Q: What does HSE06 give for MoTiTe₄ [P2/m, No. 10] (on the lattice of HfTiTe4)?
A: The maximum site-projected spin moment is 2.240 μB.

Q: What does r2SCAN+SOC give for C₈H₃₂B₆CrO₂ [P2₁/c, No. 14] (at 4.5 GPa) (remark: not the ground state; doubtful: the run may have ended in a false, metastable or unconverged electronic or spin state)?
A: The maximum site-projected spin moment is 1.974 μB and the largest absolute orbital contribution to an atom's magnetic moment is 0.009 μB.

Q: What does PBEsol+SOC give for NaTi₂Cl₆ [P-31m, No. 162]?
A: The maximum site-projected spin moment is 1.205 μB and the largest absolute orbital contribution to an atom's magnetic moment is 0.030 μB.

Q: What does PBEsol give for PbBi₃Fe₃TiO₁₂ [R3, No. 146]?
A: The maximum site-projected spin moment is 3.624 μB.

Q: What does rVV10 give for C₈H₂₀AsLiO₄ [C2/c, No. 15] (at 12 GPa) (remark: doubtful: two programs disagree under rVV10)?
A: The maximum site-projected spin moment is 0.762 μB.

Task: estimate the TM result for NbZrTi2O8 [P422].
Answer: maximum site-projected spin moment 0.730 μB

Task: estimate the HISS result for C₁₄H₁₀Cl₄FeO₂S₇ [P-1, No. 2].
Answer: maximum site-projected spin moment 4.095 μB

In the lab, unstrained KFeSe2 (C2/c) shows an ordered moment of 3 μB (for Fe, give or take 0.2).
Task: estimate the AM05 result for KFeSe2 [C2/c] (-1.5% biaxial strain in the (001) plane).
Answer: maximum site-projected spin moment 2.954 μB

Task: estimate the PBEsol+SOC result for CoSnCl₆ [R-3, No. 148].
Answer: maximum site-projected spin moment 2.445 μB and largest absolute orbital contribution to an atom's magnetic moment 0.161 μB

Task: estimate the TASK result for ErSeBr [Pmmn, No. 59] (remark: not the ground state).
Answer: maximum site-projected spin moment 2.800 μB

Experiment gives NiF2 (rutile, P42/mnm) an ordered moment of 2 μB (for Ni).
Q: What does OFR2 give for pyrite-type NiF₂ (spins parallel)?
A: The maximum site-projected spin moment is 1.725 μB.

When unstrained CuC4N6 (Pnnm) is measured, the ordered moment is 1.05 μB (powder, for Cu).
Q: What does PBEsol+SOC give for CuC₄N₆ [P4₂/mnm, No. 136] (on the lattice of MnC4N6)?
A: The maximum site-projected spin moment is 0.623 μB and the largest absolute orbital contribution to an atom's magnetic moment is 0.034 μB.